Calculated properties

Calculations on TaNb2MoC4 (P1) (P1 order) with r2SCAN yield a calculated bandgap energy of 0.00 eV.
Calculations on orthorhombic barium disilicide with r2SCAN yield a CBM effective mass of 0.40 m_e.
Calculations on lutetium scandate (LuScO3) (R3c) with MACE-MPA-0 (machine-learned potential) yield a formation energy from the elements of -3.75 eV atom⁻¹.
With GW (G0W0 from PBE), we obtain for WMoSSe3 (Pm) a calculated bandgap energy of 1.22 eV.
Calculations on AgBi2F8 (C2/m) with r2SCAN yield a cell volume per atom of 13.4 Å^3/atom.
With PBEsol, we obtain for CoFeRu4Sc6 (P4/mmm) (uniaxial strain ε = +2% along [100]) a cell length c of 18.74 Å, a mass density of 6.949 g/cm³, an average nearest-neighbor distance of 2.721 Å, a minimum first-shell distance around Ru of 2.707 Å, a maximum first-shell Ru–neighbour separation r_max of 3.214 Å and a mean transverse normal strain of -0.542 %.
Calculations on CrNbW (P-4m2) with PET-OMat-S (machine-learned potential) yield a lowest zone-center optical phonon frequency (negative if imaginary) of 93.42 1/cm.
Calculations on Pb3Si13 (R3m) with r2SCAN+rVV10 yield an electronic density of states near the Fermi level (within about 0.4 eV) of 0.129 states/eV per atom.
Calculations on AlInVZr (P4mm) with r2SCAN (remark: doubtful) yield an average Fermi velocity of 3.284 10⁵ m/s.
Calculations on AuCu (Pm-3m) with sX-LDA yield a calculated bandgap energy of 0.00 eV.
With PBE0, we obtain for ordered Sc0.25In0.25Al0.5N (P3m1) (uniaxially strained by -3% along [0001], zero transverse strain) a calculated bandgap energy of 3.80 eV.
With PBEsol, we obtain for nickeline (NiAs) (P63/mmc) (+0.75% biaxial strain in the (0001) plane) a lowest zone-center optical phonon frequency (negative if imaginary) of 108.5 1/cm.
Calculations on distrontium cuprate (Sr2CuO3) (Immm) ((100) plane strained biaxially by +3%) with SevenNet-0 (machine-learned potential) yield a strain energy per atom of 17.91 meV per atom and a mean in-plane normal stress in the tension-positive convention of 6.098 GPa.
With r2SCAN, we obtain for As2Bi2Ni2Pd2Zr3 (Pm) an electronic density of states near the Fermi level (within about 0.4 eV) of 0.373 states/eV per atom.
Calculations on CdPb2Se4Sn (P3m1) (same cell size and shape as Pb2CdZnSe4) with PBE0 yield a calculated bandgap energy of 1.62 eV.
Calculations on AlO8Ta2Ti (P2) with r2SCAN yield an electronic density of states near the Fermi level (within about 0.4 eV) of 0.195 states/eV per atom, an electron spin polarization in an energy window around EF of 72.85 % and a maximum local spin moment of 0.730 μ_B.
Calculations on CuV7 (Im-3m) with HSE06 yield an electronic density of states near the Fermi level (within about 0.2 eV) of 0.942 states/eV per atom.
With HSE06, we obtain for rhodium (Rh) (Fm-3m) (uniaxial strain ε = +1% along [110]) an electronic density of states near the Fermi level (within about 0.2 eV) of 0.901 states/eV per atom and an average Fermi velocity of 7.891 10⁵ m/s.
Calculations on Ti2NbSb (Ama2) with HSE06 (remark: doubtful: it includes the strain energy of another functional's geometry) yield a formation energy from the elements of -0.42 eV atom⁻¹.
With PBEsol, we obtain for palmierite-type Ba3Nb2O8 ((0001) plane strained biaxially by +1%) a cell volume per atom of 17.2 Å^3/atom. Experimentally, unstrained Ba3Nb2O8 (R-3m) has a volume of 17.29 Å³/atom (diffraction).
Calculations on magnesium boron nitride (Mg3BN3) (P4/mmm) ((100) plane strained biaxially by +1.5%) with PBEsol yield a lowest zone-center optical phonon frequency (negative if imaginary) of 143.7 1/cm.
With vdW-DF2, we obtain for SSe3SnTi (Pm) an electronic density of states near the Fermi level (within about 0.2 eV) of 0.296 states/eV per atom.
Calculations on CaS3V (Pnma) with r2SCAN yield an electronic density of states near the Fermi level (within about 0.4 eV) of 0.454 states/eV per atom, an electron spin polarization in an energy window around EF of 95.98 % and a maximum local spin moment of 1.333 μ_B.
Calculations on Zr3HfO8 (Pmm2) with r2SCAN yield a cell volume per atom of 11.2 Å^3/atom.